Calculations on Ni2AlB2 (Cmmm) with r²SCAN yield a lattice constant a of 2.957 Å, a lattice constant b of 10.96 Å, a lattice constant c of 2.816 Å, a density of 6.038 g/cm³, a mean distance to the nearest neighbour of 2.013 Å and a mean distance from Ni to its 6 nearest neighbours of 2.166 Å.
Calculations on TiNb2 (Cmcm, No. 63) with r²SCAN yield a lattice constant a of 3.342 Å, a lattice constant b of 13.10 Å, a lattice constant c of 4.841 Å, a density of 7.327 g/cm³, a mean distance to the nearest neighbour of 2.712 Å and a mean distance from Ti to its 14 nearest neighbours of 3.036 Å.
With r²SCAN, we obtain for Fe3CuSb4Te4 (Pm) (remark: not the ground state) a lattice constant a of 6.205 Å, a lattice constant b of 4.335 Å, a lattice constant c of 13.15 Å, a density of 5.767 g/cm³, a mean distance to the nearest neighbour of 2.565 Å and a β of the conventional cell of 90.21 °.
Calculations on a sheet of GaTeSiAs (two layers, turned 180°, Te over As) with HSE06+D3 yield a lattice constant a of 3.845 Å, a mean distance to the nearest neighbour of 2.453 Å, a height between the outermost atoms of 13.72 Å and a spacing of the two layers' centres of 8.958 Å.
In the lab, CaBr2 (Pnnm) shows a density of 3.35 g/cm³ (298 K). Calculations on rutile-type CaBr2 with PBEsol yield a lattice constant a of 6.740 Å, a lattice constant c of 4.329 Å, a density of 3.375 g/cm³, a mean distance to the nearest neighbour of 2.869 Å and a mean distance from Br to its 3 nearest neighbours of 2.874 Å.
Experiment gives MoB (I41/amd) a = 3.11, c = 16.97 Å (α, MoB type) and a density of 8.77 g/cm³ (α, tetragonal, theoretical density). With r²SCAN, we obtain for MoB (I41/amd) a lattice constant a of 3.115 Å, a lattice constant c of 16.97 Å, a density of 8.613 g/cm³, a mean distance to the nearest neighbour of 2.089 Å and a mean distance from Mo to its 7 nearest neighbours of 2.346 Å.
Calculations on InCu5 (P-3m1) with r²SCAN yield a lattice constant a of 2.752 Å, a lattice constant c of 12.46 Å, a density of 8.790 g/cm³, a mean distance to the nearest neighbour of 2.545 Å and a mean distance from Cu to its 12 nearest neighbours of 2.662 Å.
Experiment gives KBr (Fm-3m) a = 6.58 Å (rock-salt, powder X-ray diffraction) and a density of 2.75 g/cm³ (cubic, specific gravity). With PBEsol, we obtain for rock-salt KBr (Fm-3m) a lattice constant a of 6.556 Å, a density of 2.805 g/cm³, a mean distance to the nearest neighbour of 3.278 Å and a mean distance from K to its 6 nearest neighbours of 3.278 Å.
With r²SCAN, we obtain for ScHfN2 (P4/mmm, No. 123) a lattice constant a of 3.184 Å, a lattice constant c of 4.497 Å, a density of 9.161 g/cm³, a mean distance to the nearest neighbour of 2.248 Å and a mean distance from Hf to its 6 nearest neighbours of 2.250 Å.
When CuAlO2 (R-3m) is measured, a = 2.858, c = 16.958 Å (delafossite) and the density is 5.104 g/cm³ (rhombohedral, X-ray). With r²SCAN, we obtain for 3R-CuAlO2 a lattice constant a of 2.843 Å, a lattice constant c of 16.97 Å, a density of 5.138 g/cm³, a mean distance to the nearest neighbour of 1.875 Å and a mean distance from Cu to its 2 nearest neighbours of 1.866 Å.
Experiment gives MgO (Fm-3m) a = 4.211 Å (periclase, powder, from sulfate calcined at 1200-1500 C, 30 nm crystallites) and a density of 3.58 g/cm³ (magnesia). Calculations on MgO (Fm-3m) with PBEsol yield a lattice constant a of 4.215 Å, a density of 3.576 g/cm³, a mean distance to the nearest neighbour of 2.107 Å and a mean distance from Mg to its 6 nearest neighbours of 2.107 Å.
Calculations on CaRhSiN (P4/nmm) with r²SCAN yield a lattice constant a of 3.889 Å, a lattice constant c of 8.269 Å, a density of 4.914 g/cm³, a mean distance to the nearest neighbour of 2.005 Å and a mean distance from Si to its nearest neighbour of 1.678 Å.
Experimentally, SmOBr (P4/nmm) has a = 3.945, c = 7.904 Å (diffraction) and a density of 6.616 g/cm³. Calculations on SmOBr (P4/nmm, No. 129) with rev-vdW-DF2 yield a lattice constant a of 3.961 Å, a lattice constant c of 7.633 Å, a density of 6.830 g/cm³, a mean distance to the nearest neighbour of 2.600 Å and a mean distance from Sm to its 4 nearest neighbours of 2.304 Å.
When PtCu (R-3m) is measured, a = 2.7, c = 12.9 Å (L1_1 (rhombohedral, ordered)). When PtCu (hongshiite, R-3m) is measured, the density is 15.75 g/cm³. Calculations on L11 PtCu (R-3m, No. 166) with r²SCAN yield a lattice constant a of 2.724 Å, a lattice constant c of 12.75 Å, a density of 15.73 g/cm³, a mean distance to the nearest neighbour of 2.644 Å and a mean distance from Pt to its 12 nearest neighbours of 2.684 Å.
As measured, UAsS (P4/nmm) has a = 3.877, c = 8.162 Å (X-ray powder diffraction) and a density of 9.326 g/cm³ (PbFCl type, X-ray diffraction). Calculations on UAsS (P4/nmm, No. 129) with PBEsol yield a lattice constant a of 3.801 Å, a lattice constant c of 7.925 Å, a density of 10.01 g/cm³, a mean distance to the nearest neighbour of 2.723 Å and a mean distance from As to its 8 nearest neighbours of 2.846 Å.
Calculations on SmInTe2 (R-3m, No. 166) with PBEsol yield a lattice constant a of 4.414 Å, a lattice constant c of 23.11 Å, a density of 6.651 g/cm³, a mean distance to the nearest neighbour of 3.173 Å and a mean distance from Te to its 6 nearest neighbours of 3.194 Å.
With HSE06, we obtain for LaBr2I (P21/m, No. 11) a lattice constant a of 8.015 Å, a lattice constant b of 4.566 Å, a lattice constant c of 8.380 Å, a density of 5.161 g/cm³, a mean distance to the nearest neighbour of 3.148 Å and a β of the conventional cell of 116.7 °.
When CaSiO3 (Pm-3m) is measured, the density is 4.2 g/cm³ (cubic perovskite, 298 K). With HSE06, we obtain for davemaoite (CaSiO3) (Pm-3m, No. 221) a lattice constant a of 3.567 Å, a density of 4.249 g/cm³, a mean distance to the nearest neighbour of 1.931 Å and a mean distance from Ca to its 12 nearest neighbours of 2.522 Å.
Calculations on AgC2N3 (Cmcm, No. 63) with HSE06+D3 (remark: doubtful: two programs disagree under rev-vdW-DF2) yield a lattice constant a of 3.618 Å and a lattice constant b of 6.351 Å.
Calculations on Zr3SiC (Cmcm, No. 63) with r²SCAN yield a lattice constant a of 3.494 Å, a lattice constant b of 11.21 Å, a lattice constant c of 8.821 Å, a density of 6.035 g/cm³, a mean distance to the nearest neighbour of 2.403 Å and a mean distance from C to its 6 nearest neighbours of 2.317 Å.
Calculations on Mg2YGe2 (I4/mmm) with r²SCAN yield a lattice constant a of 4.217 Å, a lattice constant c of 11.73 Å, a density of 4.500 g/cm³, a mean distance to the nearest neighbour of 2.721 Å and a mean distance from Ge to its 5 nearest neighbours of 2.659 Å.
With HSE06, we obtain for Ca2VO3 (P-3m1, No. 164) (remark: not the ground state) a lattice constant a of 3.303 Å, a lattice constant c of 7.833 Å, a density of 4.019 g/cm³, a mean distance to the nearest neighbour of 2.288 Å and a mean distance from Ca to its 6 nearest neighbours of 2.363 Å.
Experiment gives ZrAl3 (I4/mmm) a = 4.01, c = 17.3 Å (D0_23) and a density of 4.1 g/cm³ (tetragonal). With r²SCAN, we obtain for tetragonal ZrAl3 a lattice constant a of 3.998 Å, a lattice constant c of 17.22 Å, a density of 4.156 g/cm³, a mean distance to the nearest neighbour of 2.828 Å and a mean distance from Zr to its 12 nearest neighbours of 2.902 Å.
Calculations on CdTeSe2 (C2/m, No. 12) with r²SCAN yield a lattice constant a of 7.564 Å, a lattice constant b of 3.997 Å, a lattice constant c of 7.924 Å, a density of 6.222 g/cm³, a mean distance to the nearest neighbour of 2.708 Å and a β of the conventional cell of 117.6 °.
With r²SCAN, we obtain for Ba2SbSnAs (P21/m, No. 11) (remark: doubtful) a lattice constant a of 7.621 Å and a lattice constant c of 11.60 Å.
With r²SCAN+D3(BJ), we obtain for an ultrathin sheet of InSb2Se (bilayer, one layer rotated by 180°, Sb directly above Se) a lattice constant a of 4.055 Å, a mean distance to the nearest neighbour of 2.777 Å, a height between the outermost atoms of 13.96 Å and a spacing of the two layers' centres of 8.707 Å.
Calculations on NaCuBrI (P3m1, No. 156) with HSE06 yield a lattice constant a of 4.449 Å, a lattice constant c of 7.434 Å, a density of 3.822 g/cm³, a mean distance to the nearest neighbour of 2.620 Å and a mean distance from Br to its 4 nearest neighbours of 2.708 Å.
With PBEsol, we obtain for TiCo2Pt (P4/mmm, No. 123) a lattice constant a of 3.692 Å, a lattice constant c of 3.634 Å, a density of 12.09 g/cm³, a mean distance to the nearest neighbour of 2.590 Å and a mean distance from Pt to its 12 nearest neighbours of 2.597 Å.
Measurements on Ti2C (Fd-3m) find a = 8.6 Å (ordered carbon vacancies, 33 at.% C). Calculations on cubic Ti2C with r²SCAN yield a lattice constant a of 8.628 Å, a density of 4.457 g/cm³, a mean distance to the nearest neighbour of 2.105 Å and a mean distance from Ti to its 3 nearest neighbours of 2.105 Å.
With r²SCAN+D3(BJ), we obtain for ZrSnSSe3 (Cm, No. 8) a lattice constant a of 13.93 Å, a lattice constant b of 3.761 Å, a lattice constant c of 6.594 Å, a density of 5.198 g/cm³, a mean distance to the nearest neighbour of 2.619 Å and a β of the conventional cell of 117.6 °.
With PBEsol, we obtain for VFe2Pt2 (C2/m, No. 12) (remark: doubtful) a lattice constant a of 8.328 Å, a lattice constant b of 3.728 Å, a lattice constant c of 5.931 Å, a density of 13.97 g/cm³, a mean distance to the nearest neighbour of 2.610 Å and a β of the conventional cell of 134.5 °.
With r²SCAN+D3(BJ), we obtain for an ultrathin sheet of TaS2 (parallel-stacked bilayer, S on top of S) a lattice constant a of 3.325 Å, a mean distance to the nearest neighbour of 2.468 Å, a height between the outermost atoms of 9.742 Å and a spacing of the two layers' centres of 6.636 Å.